{"formula": "Sr12Au5In", "sg": "Immm", "xc": "r²SCAN", "Fermi-level DOS including spin-orbit effects [per eV per atom]": 0.86}
{"formula": "BaCdAs2O7", "sg": "P-1", "xc": "r²SCAN", "theoretical smallest direct gap [eV]": 3.56}
{"formula": "Ni6Zn2C", "sg": "Fm-3m", "xc": "r²SCAN", "elastic constant C11 [GPa]": 282, "elastic constant C12 [GPa]": 169, "elastic constant C44 [GPa]": 108}
{"formula": "V5Mo4Ni", "sg": "P4/mmm", "xc": "r²SCAN", "mean net atomic charge of V from Bader analysis [e]": 0.71, "mean net atomic charge of Mo from Bader analysis [e]": -0.64, "mean net atomic charge of Ni from Bader analysis [e]": -0.97}
{"formula": "Hg7SnP4Br6", "sg": "P213", "observed": "volume = 27.06 Å³/atom (diffraction)", "xc": "r2SCAN+rVV10", "atomic volume [Å3/atom]": 27.4}
{"formula": "Tl2Hg2PaI6", "sg": "C2/m", "xc": "r2SCAN+rVV10 shifted to the HSE06 gap", "refractive index at 589 nm nearly normal to the bc plane": 2.17, "refractive index at 589 nm at 5° to the c axis": 2.24, "real part of the refractive index for E ∥ b at 589 nm": 2.31}
{"formula": "Y4Zn2GaAl", "sg": "R-3m", "xc": "r²SCAN", "orbital-resolved DOS at E_F for Y 4d (eV⁻¹ per Y atom)": 0.93, "orbital-resolved DOS at E_F for Zn 3d (eV⁻¹ per Zn atom)": 0.013, "orbital-resolved DOS at E_F for Ga 4s (eV⁻¹ per Ga atom)": 0.024, "orbital-resolved DOS at E_F for Ga 4p (eV⁻¹ per Ga atom)": 0.081, "orbital-resolved DOS at E_F for Al 3p (eV⁻¹ per Al atom)": 0.077}
{"formula": "Sr3LaFe2O8", "sg": "Amm2", "xc": "r2SCAN+U", "VB1–VB2 splitting in the spin channel of the VBM [eV]": 0.71}